{"formula": "Sc4In3GaO12", "sg": "P-1", "xc": "TM", "calculated band gap Eg [eV]": 3.1}
{"formula": "FeAl", "sg": "Imma", "case": "pressurized to 2 GPa", "xc": "DFT (PBEsol)", "calculated band gap Eg [eV]": 0.0, "measured": "FeAl (Pm-3m) at ambient pressure: band gap 0 eV (metallic, no gap)"}
{"formula": "InGaS2Te", "sg": "Cc", "xc": "DD-RSH-CAM", "calculated band gap Eg [eV]": 3.0}
{"formula": "PbSnSSe", "sg": "R3m", "case": "+0.8% uniaxial strain parallel to [1-100]", "xc": "hybrid DFT (HSE06)", "calculated band gap Eg [eV]": 0.4}